1. Zr5Ti2N7 (space group I4/mmm): HSE06 hybrid DFT heat of formation -1.79 eV per atom
2. Ag7In3 (space group C2/m): PET-OMat-S (machine-learned potential) heat of formation -0.04 eV per atom
3. tetragonal BaPdSiGe2 (space group I4mm, No. 107): r2SCAN meta-GGA heat of formation -0.55 eV per atom
4. orthorhombic SrYAgSTe$_2$ (space group Cmcm): DFT (PBEsol) heat of formation -1.37 eV per atom
5. tetragonal Rb$_2$CaCl$_2$I$_2$ (space group I4/mmm): HSE06 hybrid DFT heat of formation -2.09 eV per atom
6. orthorhombic Mo$_2$Pd$_{10}$Cu$_3$Ag (space group Amm2): MACE-MPA-0 (machine-learned potential) heat of formation -0.07 eV per atom
7. tetragonal Al$_2$S$_2$Se (space group I4$_1$md): DFT (PBEsol) heat of formation -0.98 eV per atom
8. trigonal Ti$_2$AgCu$_3$ (space group P3m1): vdW-DF2 (remark: doubtful: it includes the strain energy of another functional's geometry) heat of formation 0.15 eV per atom
9. orthorhombic Y$_2$Rh$_2$Zn (space group Immm): PET-OMat-S (machine-learned potential) heat of formation -0.78 eV per atom
10. trigonal HgSbP (space group P3m1): r2SCAN meta-GGA (remark: doubtful: it relaxed to a cell whose proportions differ from the given one's by over 8%) heat of formation 0.13 eV per atom
11. Nb6Zr2VCr3 (space group Cmmm): r2SCAN meta-GGA heat of formation 0.20 eV per atom
12. CuAgSi4P6 (space group Cm): DFT (PBEsol) heat of formation -0.18 eV per atom
13. BaH2O7Br2 (space group C2/c): r2SCAN meta-GGA heat of formation -0.86 eV per atom; vs experimental value: formation enthalpy = -252.1 kcal/mol (298 K)
14. orthorhombic Ba$_4$SbS$_2$ (space group Cmcm): DFT (PBEsol) heat of formation -1.57 eV per atom
15. Ti2V10CrMo3 (space group Pmmm): PET-OMat-S (machine-learned potential) heat of formation -0.01 eV per atom
16. trigonal Ta$_4$Al$_2$CN (space group P-3m1): SevenNet-0 (machine-learned potential) heat of formation -0.64 eV per atom
17. orthorhombic Mo$_3$CP (space group Cmcm): HSE06 hybrid DFT heat of formation -0.26 eV per atom
18. Hf2Ta3V2C7 (space group R3m): HSE06 hybrid DFT heat of formation -0.76 eV per atom
19. MnP-type NiSi (space group Pnma): optB86b-vdW (remark: doubtful: it includes the strain energy of another functional's geometry) heat of formation -0.50 eV per atom; vs experimental value: formation enthalpy = -86.3 kJ/mol
20. FeAl3Si2 (space group Pbcn): vdW-DF-C09 (remark: doubtful: it includes the strain energy of another functional's geometry) heat of formation -0.29 eV per atom
21. K2TeI3Br (space group Fmm2): PET-MAD-S 1.6 (machine-learned potential) heat of formation -1.22 eV per atom
22. orthorhombic Hg$_3$SSe$_2$ (space group Cmc2$_1$): SOGGA heat of formation -0.17 eV per atom
23. hexagonal CaAuAs (space group P-6m2): rev-vdW-DF2 (remark: doubtful: it includes the strain energy of another functional's geometry) heat of formation -0.83 eV per atom
24. tetragonal K$_2$SBrCl$_5$ (space group I4mm): WC heat of formation -1.04 eV per atom